First-principles data

We ran PBEsol on cubic ZrNi$_4$Zn in F-43m, cubic and found that its cell parameter a is 6.683 Å. Experimentally, it has a = 6.792 Å (powder, X-ray diffraction). We ran WC on the (100) surface of LiSiNO in Pca21 (7.8 Å film) and found that its IP is 6.06 eV. When the (010) surface of TaWC2 in C2/m (4.7 Å film) is calculated with PBEsol, the D(E) averaged from about 0.2 eV below to about 0.2 eV above E$_F$ is 0.544 states/eV per atom. When the NiAs-type SnCu(10-10) surface (14.3 Å film) is calculated with r2SCAN, the electron work function is 4.44 eV. When Pd incorporated on the Co sublattice (Pd$_{\mathrm{Co}}$) in tetragonal Fe$_3$Co in P4/mmm, tetragonal (25% Pd) is calculated with rev-vdW-DF2, the D(E) averaged from about 0.4 eV below to about 0.4 eV above E$_F$ is 0.783 states/eV per atom, the electron spin polarization in an energy window around E$_F$ is -23.92 %, the net spin magnetisation per cell is 36.18 Bohr magnetons and the maximum spin magnetic moment on a single atom is 2.621 Bohr magnetons. When rhombohedral Au$_4$Cu in R-3m, rhombohedral is calculated with PBEsol, the D(E) averaged from about 0.2 eV below to about 0.2 eV above E$_F$ is 0.283 states/eV per atom. When the orthorhombic Ag$_2$CuAl$_2$(001) surface in Immm, orthorhombic (13.6 Å film) is calculated with revPBE+D3(BJ), the calculated energy gap is 0.00 eV. When B incorporated on the Si sublattice (B$_{\mathrm{Si}}$) (site 2 of 2) in tetragonal YSi$_2$NbO$_8$ in I-4, tetragonal (1 in 4) is calculated with PBE, the cell parameter a is 4.723 Å, the c-axis length is 10.76 Å, the average of the 4 shortest interatomic distances from the doping site is 1.514 Å and the change in average atomic volume is -2.090 %. We ran PBE on a two-dimensional crystal of BiSb$_3$Se$_2$Te$_4$ and found that its IP is 5.02 eV. We ran MS2 on Rb substituting for Sr in cubic SrTiO3 in Pm-3m (1 in 8) (remark: doubtful: it includes the strain energy of another functional's geometry) and found that its substitutional energy is 5.00 eV. When the (100) surface of LaCuCoGe2 in I-4m2 (8.3 Å film) is calculated with PBEsol (remark: doubtful), the maximum spin magnetic moment on a single atom is 0.435 Bohr magnetons. We ran vdW-DF-C09 on the monoclinic CdSn$_2$O$_3$(100) surface in C2/m, monoclinic (4.6 Å film) and found that its IP is 4.34 eV.